First-principles data

When MnO in I-4m2 is calculated with SevenNet-0 (machine-learned potential) (remark: doubtful: it relaxed to a cell whose proportions differ from the given one's by over 8%), the volume is 14.2 Å³/atom. In experiments on MnO (Fm-3m), the volume is 10.99 Å³/atom (diffraction). When As3Ga3N8 in Pm, monoclinic is calculated with PET-OMat-S (machine-learned potential), the volume is 12.9 Å³/atom. When Al2C3Ti5 in R-3m, rhombohedral (ε_[1-100] = +2%, uniaxial) is calculated with PBEsol, the volume is 13.1 Å³/atom. We ran PET-MAD-S 1.6 (machine-learned potential) on H6MgTl2Zn in Fm-3m, cubic ((110) plane strained biaxially by +0.8%) and found that its volume is 12.4 Å³/atom.